Calculated properties

At the LDA level, zircon-type HoVO4 shows an elastic stiffness coefficient c33 of 355 GPa, an elastic stiffness coefficient c44 of 48.9 GPa and an elastic stiffness coefficient c66 of 18.3 GPa. When it is measured, the C33 is 310.5 GPa, the C44 is 48.5 GPa and the C66 is 16.07 GPa.

According to optB86b-vdW, ferroelectric LiNbO3 [R3c] has an elastic stiffness coefficient c33 of 231 GPa, an elastic stiffness coefficient c44 of 59.7 GPa and an elastic stiffness coefficient c66 of 69.5 GPa. Experimentally, it has a C33 of 245 GPa (single crystal), a C44 of 59.84 GPa (296 K, ultrasonic velocities) and a C66 of 75 GPa (single crystal, constant electric field).

According to r2SCANh, KI [Fm-3m] has an elastic stiffness coefficient c33 of 30.2 GPa, an elastic stiffness coefficient c44 of 4.0 GPa and an elastic stiffness coefficient c66 of 4.0 GPa. Experimentally, KI (Fm-3m) has a C44 of 3.7 GPa (295 K).

According to r2SCAN, alpha-Hf has an elastic stiffness coefficient c33 of 204 GPa, an elastic stiffness coefficient c44 of 61.0 GPa and an elastic stiffness coefficient c66 of 60.0 GPa. In experiments on it, the C33 is 197 GPa (hcp, single crystal), the C44 is 55.7 GPa (hexagonal, single crystal, 293 K) and the C66 is 57.2 GPa (hcp, single crystal, 73 K, contains 4.1 mass% Zr).

According to r2SCAN+rVV10, triclinic CuWO4 [P-1] has an elastic stiffness coefficient c33 of 208 GPa, an elastic stiffness coefficient c44 of 80.4 GPa and an elastic stiffness coefficient c66 of 78.4 GPa.

At the LAK level, Be4B [P4/nmm] shows an elastic stiffness coefficient c33 of 330 GPa, an elastic stiffness coefficient c44 of 187 GPa and an elastic stiffness coefficient c66 of 117 GPa.

According to PBE0, galaxite (MnAl2O4) has an elastic stiffness coefficient c33 of 276 GPa, an elastic stiffness coefficient c44 of 114 GPa and an elastic stiffness coefficient c66 of 114 GPa. Experimentally, it has a C44 of 124.9 GPa (single crystal, Brillouin scattering).

At the r2SCANh level, post-perovskite CaPtO3 shows an elastic stiffness coefficient c33 of 352 GPa, an elastic stiffness coefficient c44 of 75.0 GPa and an elastic stiffness coefficient c66 of 97.4 GPa.